Calculated properties

crystal	space group	case	measured	functional	remark	result
Sc2O3	R-3c	-	Sc2O3 (Ia-3): volume 11.96 Å³/atom (diffraction)	LDA	-	volume 11 A^3/atom
monoclinic Pd₃Pt₅Si₈	#6	-	-	PBEsol	-	enthalpy of formation -0.7 eV/atom
orthorhombic GeSi₃O₈	#42	at 3 GPa	-	r²SCAN	-	volume 18 A^3/atom
monoclinic PdTi₃Si₄	#6	(001) plane strained biaxially by +2%	-	r²SCAN	doubtful	maximum distance from Pd to its first-shell neighbors 2.822 Å
WSeTe	Pnma	-	-	PBE	doubtful: it includes the strain energy of another functional's geometry	energy difference ΔE with respect to the Pnnm ordered configuration -0.223 meV per atom
tetragonal NiPd₂Ge₂Si	#115	(001) plane strained biaxially by -3.6%	-	PBEsol	-	volume 14 A^3/atom
cubic CrRb₂F₆	#225	+3% (001) biaxial strain, out-of-plane dimension fixed	-	PBEsol	-	average distance from each atom to its closest neighbor 2.104 Å; d_min(Rb–first shell) 3.059 Å; maximum distance from Rb to its first-shell neighbors 3.098 Å
Si2N2O	Cmc21	+1% biaxial strain in the (100) plane	-	r²SCAN	-	electron effective mass 0.44 m_e
monoclinic Co₂TiZrSi₄	#6	-	-	r²SCAN	-	volume 13 A^3/atom
tetragonal Zr₂CaBaO₆	#123	-	-	rigid-ion Morse (force field)	-	volume 14 A^3/atom
hexagonal AlInO₃	#194	-	-	PBEsol	-	theoretical density 5.767 g cm⁻³; average distance from each atom to its closest neighbor 1.940 Å; a-axis lattice constant 3.256 Å; cell length c 11.91 Å; mean Al-site bond distance (CN = 5) 1.881 Å
rhombohedral HfZnMgSiO₆	#146	-	-	PBE	-	calculated E_g^dir 4.033 eV
Tl2InGaSe4	I-42m	-	-	mBJ	-	hole effective mass (harmonic mean over directions) 0.501 m_e
GaIn3O6	Pm	+3% uniaxial strain along [100]	-	optB88-vdW	-	electron effective mass 0.15 m_e
γ-indium monoselenide	#160	+1% (0001) biaxial strain, out-of-plane dimension fixed	unstrained InSe (gamma (layered), R3m): highest zone-centre phonon 227 cm⁻¹ (Raman)	PBE+D3(BJ)	without LO-TO splitting	maximum zone-center phonon frequency (no LO-TO splitting) 218 1/cm
rhombohedral Fe₄CdCaO₈	#160	-	-	PBE	-	magnetization M 0.6 Bohr magnetons per atom
cubic perovskite lead metastannate	-	-	-	PBE	doubtful	hole effective mass (harmonic mean over directions) 1.530 m_e
c-zirconia	-	-	ZrO2 (monoclinic, P21/c): smallest direct gap 5.3 eV (electron energy loss spectroscopy)	PBE	-	calculated E_g^dir 3.783 eV
trigonal Al₄Se₃S	#156	-	-	PET-OMAD-S+D3(BJ) (machine-learned potential)	-	enthalpy of formation -0.7 eV/atom
hcp Ir	P63/mmc	+3% biaxial strain in the (11-20) plane	-	PBEsol	doubtful	average v_F 4.938 10⁵ m/s
calcite-type InBO3	R-3c	-	bulk modulus 158 GPa (synchrotron powder XRD in a diamond anvil cell at room temperature)	PBE	-	K_0 149 GPa
orthorhombic ZrHfN	#65	under uniaxial strain of -2% in the [010] direction	-	optB86b-vdW	-	electronic DOS in a window of about ±0.2 eV centered on the Fermi energy 0.463 states/eV per atom
orthorhombic HfTiO₄ (hafnium titanate)	#47	(001) plane strained biaxially by -1%	unstrained HfTiO4 (Pbcn): density 7.21 g/cm³	r²SCAN	-	a-axis lattice constant 3.067 Å; lattice constant b 6.583 Å; cell length c 6.710 Å; theoretical density 7.117 g cm⁻³; average distance from each atom to its closest neighbor 1.988 Å; d_min(Ti–first shell) 1.940 Å
monoclinic SnZrPb₂O₆	#8	(001) plane strained biaxially by +2.4%	-	PBEsol	doubtful	hole effective mass (harmonic mean over directions) 1.288 m_e
hexagonal Si₃P₄	#176	-	-	PBE	-	theoretical density 2.268 g cm⁻³; average distance from each atom to its closest neighbor 2.255 Å; a-axis lattice constant 9.780 Å; cell length c 3.679 Å; mean P-site bond distance (CN = 3) 2.259 Å
elpasolite dipotassium sodium hexafluoroaluminate	-	(110) plane strained biaxially by +3%	-	HSE06@PBE	-	calculated energy band gap 9.1 eV
HfSnSe4	R-3m	-	-	PET-OMAD-S (machine-learned potential)	-	enthalpy of formation -0.6 eV/atom
Cu2InAlS4	P-3m1	-	-	PBE	-	theoretical density 3.910 g cm⁻³; average distance from each atom to its closest neighbor 2.241 Å; a-axis lattice constant 3.737 Å; cell length c 13.95 Å; average distance from the S site to the atoms in its nearest-neighbour shell 2.348 Å
beta-gallium selenide	-	(0001) plane strained biaxially by -0.75%	-	PET-MAD-S 1.6+D3(BJ) (machine-learned potential)	-	lowest zone-center optical phonon frequency (negative if imaginary) 18.34 1/cm
B2 WMo	-	-	-	PBEsol	-	electronic DOS in a window of about ±0.2 eV centered on the Fermi energy 0.547 states/eV per atom
orthorhombic GaTlSeTe	#69	under uniaxial strain of -0.8% in the [100] direction	-	PBEsol	-	volume 27 A^3/atom
high quartz (silica)	-	(101̄0) plane strained biaxially by +1.2%	-	optB88-vdW	-	strain energy per atom 2.244 meV per atom; mean biaxial stress (tension positive) 2.149 GPa